Simulation summary

compound  symmetry  case  observed  functional  remark  result
AuBaMg2Zn  I4mm  -  -  PBEsol  -  D(E) averaged from about 0.2 eV below to about 0.2 eV above E_F 0.690 states/eV per atom; arithmetic mean of the Voigt and Reuss shear moduli 11.25 GPa; Young's modulus (Voigt–Reuss–Hill average) 31.07 GPa; elastic stiffness constant C11 48.97 GPa; elastic stiffness constant C12 39.75 GPa; elastic stiffness constant C13 39.48 GPa
SrAl2Sb2  R-3m  -  -  LDA (VWN)  -  D(E) averaged from about 0.2 eV below to about 0.2 eV above E_F 0.038 states/eV per atom
AsMg2Ni3  R-3m  -  -  optB88-vdW  -  D(E) averaged from about 0.2 eV below to about 0.2 eV above E_F 0.547 states/eV per atom
CHfV2  Cmmm  on the lattice of HfTi2C  -  r2SCAN  doubtful: the cells may be in different spin or electronic states, so their differences needn't come from the stated change  D(E) averaged from about 0.2 eV below to about 0.2 eV above E_F 0.761 states/eV per atom; ⟨v_F⟩ 2.601 10⁵ m/s; direction-averaged ω_p 3.359 eV; product of resistivity and electron mean free path, averaged over directions 14.62 10⁻¹⁶ Ω m²
AgCu2Pd  P4/mmm  -  -  MS2  -  D(E) averaged from about 0.2 eV below to about 0.2 eV above E_F 0.261 states/eV per atom
HfSe4Sn  Cmmm  -  -  TM  -  D(E) averaged from about 0.2 eV below to about 0.2 eV above E_F 0.142 states/eV per atom
SiSn  Cm  -  -  PBEsol  -  D(E) averaged from about 0.2 eV below to about 0.2 eV above E_F 0.080 states/eV per atom
Ag3Sb  Pmmn  -  -  MS0  -  D(E) averaged from about 0.2 eV below to about 0.2 eV above E_F 0.207 states/eV per atom
AgNiTi4  P4/mmm  -  -  PBEsol+SOC  -  D(E) averaged from about 0.2 eV below to about 0.2 eV above E_F 0.716 states/eV per atom
CdIn2MgPt2  P-4m2  -2% biaxial strain in the (001) plane  -  PBEsol  -  D(E) averaged from about 0.2 eV below to about 0.2 eV above E_F 0.406 states/eV per atom; mean in-plane stress σ_∥ (positive = tensile) -2.109 GPa
Ag2In2MgSr  P-3m1  -  -  r2SCAN+SOC  -  D(E) averaged from about 0.2 eV below to about 0.2 eV above E_F 0.394 states/eV per atom
Au2GeMgO4  I-4  -  -  TASK  -  D(E) averaged from about 0.2 eV below to about 0.2 eV above E_F 0.314 states/eV per atom
AuCa2Cu  Amm2  -  -  LAK  -  D(E) averaged from about 0.2 eV below to about 0.2 eV above E_F 0.519 states/eV per atom; ⟨v_F⟩ 5.449 10⁵ m/s
SrHfAu2  P4/mmm  on the lattice of SrHfPd2  -  LDA  -  D(E) averaged from about 0.2 eV below to about 0.2 eV above E_F 0.756 states/eV per atom
CaNi2P2  I4/mmm  -  -  PBEsol  -  D(E) averaged from about 0.2 eV below to about 0.2 eV above E_F 0.430 states/eV per atom
AlFeMnPt  F-43m  -  -  LDA  -  D(E) averaged from about 0.2 eV below to about 0.2 eV above E_F 0.601 states/eV per atom; ⟨v_F⟩ 1.497 10⁵ m/s; near-E_F spin polarization 87.10 %; highest spin moment of any atom 2.900 Bohr magnetons
fcc iridium  Fm-3m  +1.6% uniaxial strain along [110]  Ir (Fm-3m): product of resistivity and mean free path 3.8 10⁻¹⁶ Ω m² (film, 295 K, by Fuchs' model, Fuchs-Sondheimer fit of resistivity against thickness)  LDA  -  D(E) averaged from about 0.2 eV below to about 0.2 eV above E_F 0.936 states/eV per atom; ⟨v_F⟩ 7.749 10⁵ m/s; direction-averaged ω_p 10.57 eV; product of resistivity and electron mean free path, averaged over directions 3.704 10⁻¹⁶ Ω m²; E(ε) − E(0) 6.412 meV atom⁻¹; uniaxial stress (+ tensile, − compressive) 9.234 GPa
Cu2S3TeV  Cm  +0.75% biaxial strain in the (001) plane  -  HSE06+D3(BJ)  -  D(E) averaged from about 0.2 eV below to about 0.2 eV above E_F 0.337 states/eV per atom; E(ε) − E(0) 0.687 meV atom⁻¹; mean in-plane stress σ_∥ (positive = tensile) 0.705 GPa
Al2Ti3W  P-3m1  -  -  r2SCAN  -  D(E) averaged from about 0.2 eV below to about 0.2 eV above E_F 0.368 states/eV per atom
Ta3Mo2Rh  P4/mmm  -  -  r2SCAN  -  D(E) averaged from about 0.2 eV below to about 0.2 eV above E_F 0.613 states/eV per atom; direction-averaged ω_p 4.227 eV; intraband plasma energy for polarisation parallel to the basal plane 4.543 eV; Drude plasma frequency for light polarized along c 3.510 eV; product of resistivity and electron mean free path, averaged over directions 13.36 10⁻¹⁶ Ω m²; product of resistivity and electron mean free path in the ab plane 11.57 10⁻¹⁶ Ω m²
CoGaMn2  F-43m  +3.6% biaxial strain in the (001) plane, other dimensions held  -  rSCAN  -  D(E) averaged from about 0.2 eV below to about 0.2 eV above E_F 0.573 states/eV per atom; ⟨v_F⟩ 3.621 10⁵ m/s; near-E_F spin polarization -23.61 %; highest spin moment of any atom 3.685 Bohr magnetons; E(ε) − E(0) 29.46 meV atom⁻¹; mean in-plane stress σ_∥ (positive = tensile) 9.355 GPa
InRuSc2  P4/mmm  -  -  SG4  -  D(E) averaged from about 0.2 eV below to about 0.2 eV above E_F 0.350 states/eV per atom; ⟨v_F⟩ 5.809 10⁵ m/s
WPd3  I4/mmm  -  -  LDA (VWN)  -  D(E) averaged from about 0.2 eV below to about 0.2 eV above E_F 0.670 states/eV per atom; ⟨v_F⟩ 3.847 10⁵ m/s
MgZr3  Pmmn  -  -  PBEsol  -  D(E) averaged from about 0.2 eV below to about 0.2 eV above E_F 0.934 states/eV per atom; arithmetic mean of the Voigt and Reuss shear moduli 45.70 GPa; Young's modulus (Voigt–Reuss–Hill average) 116.2 GPa; ν_VRH 0.271; longitudinal sound speed in the polycrystalline material 5.069 km/s; transverse elastic wave velocity in the polycrystal 2.840 km/s